According to r2SCAN, Hf₆CN₂ (No. 162) (-0.5% biaxial strain parallel to (101̄0)) has a volume of 15.7 Å³ per atom.
According to r2SCAN, PdZrSi (No. 186) has a lattice parameter along the a axis of 4.222 Å, a lattice constant c of 6.642 Å, a density of 7.310 g cm⁻³ and a mean nearest-neighbour distance of 2.587 Å.
At the r2SCAN level, Sc₅Ge₃ (No. 193) (+1.6% strain applied along the [11̄00] axis) shows a strain averaged over the two transverse directions of -0.311 %.
According to HSE06, InScSe₂ (No. 166) has a calculated VBM–CBM gap of 0.54 eV.
According to r2SCAN+D3(BJ), CsCuAs (C2/m) has an electronic density of states near the Fermi level (within about 0.2 eV) of 0.613 states/eV per atom.
According to r2SCAN, Mn₂BaGe₂ (No. 139) (opposite spins on successive (100) layers) has an electronic density of states near the Fermi level (within about 0.4 eV) of 0.451 states/eV per atom and a largest local spin magnetic moment μ_spin of 3.843 μ_B. Measurements on Mn2BaGe2 (I4/mmm) find an ordered moment of 3.6 μB (for Mn, roughly, at 2 K, by neutron diffraction).
At the SevenNet-0 (machine-learned potential) level, AlFeV₇Ta₃ (No. 156) shows a compression modulus of 212 GPa.
At the PET-OMat-S (machine-learned potential) level, AgPdY₂ (No. 225) shows a G_VRH of 23.31 GPa, a modulus of elasticity (Hill average) of 63.46 GPa, an elastic constant C11 of 96.95 GPa, an elastic constant C12 of 66.08 GPa, an elastic constant C44 of 30.72 GPa and a ν (Hill average) of 0.361.
At the SevenNet-l3i5 (machine-learned potential) level, Ag2ScAlO4 (R-3m) shows a G_VRH of 40.40 GPa, a modulus of elasticity (Hill average) of 110.2 GPa, an elastic constant C11 of 204.2 GPa, an elastic constant C12 of 85.42 GPa, an elastic constant C13 of 74.85 GPa and an elastic constant C33 of 378.4 GPa.
At the TPSS level, In₂Pt₅Sc (No. 139) shows a calculated VBM–CBM gap of 0.00 eV.
According to r2SCAN, Sc₂GeO₅ (No. 15) (-1% strain applied along the [010] axis) has a CBM effective mass of 1.04 mₑ.
At the r2SCAN-L level, Li₂CsCl₃ (No. 115) (remark: doubtful) shows a harmonic mean of the directional hole effective masses of 2.282 mₑ.